Computed values

When Ga2AlN3 (alloy, P63mc) is measured, the band gap is 4.09 eV (film, photoluminescence peak). When Ga2AlN3 in P3m1 ((0001)-plane biaxial strain: +1.5%) is calculated with HSE06@PBE, the calculated band gap is 3.3 eV.

We ran GGA-PBEsol on FeSO4 in Pnma (+3% uniaxial strain along [001]) and found that its calculated band gap is 0.0 eV.

We ran GGA-PBE on YSc3AlInP6 in Pmm2 and found that its calculated band gap is 0.0 eV.

We ran BLYP on Ag2GaVTe4 in I-4 (uniaxial [001] strain of +3%, laterally clamped) and found that its calculated band gap is 0.3 eV.